rutile (TiO₂), (110) slab, 13.0 Å thick by DFT (r2SCAN) → ionization potential (IP) 7.71 eV; vs experiment: ionisation energy = 8.2 eV ((110) face)